Measurements on Li (Fm-3m) find a volume of 21.35 Å³/atom (diffraction). At the MS2 level, face-centered cubic Li (remark: doubtful: the k-mesh, or the interpolation on it, may be too coarse) shows a volume of 19.9 Å³ per atom.
According to MACE-MPA-0 (machine-learned potential), Li2ZrWO6 (No. 146) (-1% (0001) biaxial strain) has a volume of 11.1 Å³ per atom.
According to LDA, InCu3O2 (No. 166) has a volume of 14.8 Å³ per atom.
When Ca3SnO (Pm-3m) is measured, the volume is 22.59 Å³/atom (diffraction). At the SevenNet-l3i5 (machine-learned potential) level, inverse perovskite Ca3SnO shows a volume of 22.8 Å³ per atom.
At the LDA level, PtNiTe2 (R3m) (+0.75% biaxial strain in the (0001) plane) shows a volume of 20.7 Å³ per atom.
At the PET-MAD-S 1.6 (machine-learned potential) level, Zn2CdGa2GeO8 (Cm) (-1% uniaxial strain along [010]) shows a volume of 11.1 Å³ per atom.
At the LDA level, WSSe (No. 164) shows a volume of 18.2 Å³ per atom.
According to PBEsol, Mg2CdZn3O6 (P3m1) (-2.4% biaxial strain in the (11-20) plane) has a volume of 9.8 Å³ per atom.
In the lab, InTe (Fm-3m) shows a volume of 29.22 Å³/atom (diffraction). According to PET-OMat-S (machine-learned potential), InTe-II has a volume of 31.1 Å³ per atom.
According to PBE+D3, HgCd2S3 (No. 186) has a volume of 24.9 Å³ per atom.
According to PET-MAD-S 1.6 (machine-learned potential), Rb2Te (No. 194) (P = 4.5 GPa) has a volume of 34.6 Å³ per atom.
According to MACE-MPA-0 (machine-learned potential), AuAgGa2 (No. 225) has a volume of 18.2 Å³ per atom.